Computed values

| crystal | space group | system | method | remark | result | lab value |
|---|---|---|---|---|---|---|
| CaPdGa2Ge | I4mm, no. 107 | neutral boron in an interstitial position, 25-atom cell | PBEsol | - | density of states within about 0.4 eV of the Fermi level 0.272 states/eV per atom | - |
| Mg3HgZn2Te6 | P3m1, no. 156 | neutral magnesium antisite on the tellurium site (site 4 of 6), 36-atom cell, from the pure elements | r²SCAN | doubtful | defect formation energy 5.62 eV | - |
| K2MgGeS4(100) surface | I-42m, no. 121 | 7.6 Å film | HSE06 | - | surface energy 0.21 J/m² | - |
| LiHfPtAl | F-43m, no. 216 | neutral lithium vacancy, 32-atom cell, from the pure elements | r²SCAN | - | defect formation energy 0.87 eV | - |
| Zr5TiBSb2 | Amm2 | - | PET-OMat-S (machine-learned potential) | - | energy of formation -0.58 eV per atom | - |
| Hf3TaSe8 | P2/m | sheet, 1 layer | rev-vdW-DF2 | - | energy of formation -1.16 eV per atom | - |
| zinc blende CdTe | F-43m, no. 216 | silicon incorporated on the tellurium sublattice, 12.5% Si | PBEsol | doubtful | net spin moment of the cell 0.295 μB; largest spin moment on one atom 0.044 μB | - |
| SrNiGa3 | I4mm, no. 107 | silicon incorporated on the gallium sublattice (6-fold site), 16.7% Si | LDA | - | density of states within about 0.4 eV of the Fermi level 0.453 states/eV per atom | - |
| HfZrIr2W2 | Imm2, no. 44 | - | PBEsol | - | bulk modulus 252 GPa | - |
| stannite Cu2ZnGeS4 | - | tin incorporated on the sulfur sublattice, 12.5% Sn | r2SCAN+rVV10 | - | calculated gap between filled and empty levels 0.000 eV | - |
| Al2CS | P-4m2, no. 115 | germanium incorporated on the carbon sublattice, 1 in 8 | PBEsol | doubtful | substitution energy 1.06 eV | - |
| Y2Fe3Al | P63/mmc | (10-10) surface, 8.9 Å film | r²SCAN | - | net moment 1.13 μB per atom | - |
| AgCu8(0001) surface | R-3, no. 148 | 6.3 Å film | EAM (force field) | - | surface energy 1.30 J/m² | - |
| Ta2AlC(11-20) surface | R3m, no. 160 | 6.1 Å film | HSE06 | - | work function 3.77 eV | - |
| ScZrP2 | R-3m | neutral Zr vacancy, 52-atom cell, from the pure elements | PET-MAD-S 1.6 (machine-learned potential) | - | defect formation energy 3.39 eV | - |
| Ca4MgAu | F-43m, no. 216 | aluminum incorporated on the magnesium sublattice, 1 in 4 | r2SCAN+SOC | - | density of states within about 0.4 eV of the Fermi level 0.803 states/eV per atom | - |
| Sn4S3SeTe4 | P3m1, no. 156 | neutral selenium antisite on the sulfur site (site 3 of 3), 36-atom cell | HSE06+D3(BJ) | - | density of states within about 0.4 eV of the Fermi level 0.160 states/eV per atom | - |
| Ru5AuGa6 | Immm, no. 71 | - | optB86b-vdW | doubtful: it includes the strain energy of another functional's geometry | energy of formation -0.28 eV per atom | - |
| LaPd2GaGe(100) surface | P4/nmm, no. 129 | 4.3 Å film | r2SCAN+rVV10 | - | surface energy 1.40 J/m² | - |
| Ba4SrAu5 | P4/mmm | (110) surface, 5.5 Å film | PET-MAD-S 1.6 (machine-learned potential) | - | surface energy 0.52 J/m² | - |
| MgSnO2 | Pmm2 | sheet, 1 layer | HISS | - | calculated band gap 3.58 eV | - |
| Mg3BN3(0001) surface | P6_3/m, no. 176 | 8.9 Å film | WC | - | electron affinity 2.90 eV | - |
| Sn2PtS6 | C2/m, no. 12 | chlorine incorporated on the sulfur sublattice (next to 1 Pt and 2 Sn), 1 in 18 | MACE-MPA-0+D3(BJ) (machine-learned potential) | - | substitution energy -0.35 eV | - |
| Th7Te12 | P-6, no. 174 | neutral tellurium self-interstitial, 38-atom cell | HSEsol | - | density of states within about 0.4 eV of the Fermi level 0.206 states/eV per atom | - |
| Hf2Sn2S5Se3 | P3m1, no. 156 | neutral sulfur vacancy (site 5 of 5), 48-atom cell | r2SCAN+D3(BJ) | doubtful: the moment doesn't fit the electron count, so bands are partly filled on this k-mesh | net spin moment of the cell 1.527 μB; largest spin moment on one atom 0.166 μB | - |
| SnGe | P-6m2 | neutral Sn vacancy (site 2 of 3), 36-atom cell | SOGGA | doubtful: the moment doesn't fit the electron count, so bands are partly filled on this k-mesh | net spin moment of the cell 0.842 μB; largest spin moment on one atom 0.115 μB | - |
| Ti6Co7 | R-3m, no. 166 | - | PBEsol | - | elastic constant C13 132.1 GPa; elastic constant C33 310.9 GPa; elastic constant C44 63.59 GPa; largest spin moment on one atom 0.659 μB; Poisson's ratio (Hill average) 0.311; longitudinal speed of sound in a polycrystal 6.537 km/s | - |
| NiTiO3 | R3c, no. 161 | copper incorporated on the nickel sublattice, 1 in 8 | r2SCAN+rVV10 | not the ground state; doubtful: the cell isn't fully relaxed | net spin moment of the cell 15 μB; largest spin moment on one atom 1.654 μB | - |
| BaScSi | P4/nmm, no. 129 | lead incorporated on the silicon sublattice, 1 in 8 | mBEEF | - | density of states within about 0.4 eV of the Fermi level 0.793 states/eV per atom | - |
| ZrAu | P4/nmm | (001) surface, 12.6 Å film | HSE06 | - | work function 3.98 eV | - |
| AuGeP2(110) surface | I-42d, no. 122 | 9.8 Å film | r²SCAN | - | density of states within about 0.2 eV of the Fermi level 0.278 states/eV per atom | - |
| LiH3O2 | C2/m, no. 12 | - | r2SCAN+D3(BJ) | - | volume 7.1 Å³ per atom | volume = 7.59 Å³/atom (diffraction) |